How well do first-principles methods describe C3H8BrNPd (P21/c)?

### Volume
| source | value | notes |
|---|---|---|
| r²SCAN+rVV10 | 10.62 Å³/atom | calculated |
| expt. | 11.09 Å³/atom | 120 K, diffraction |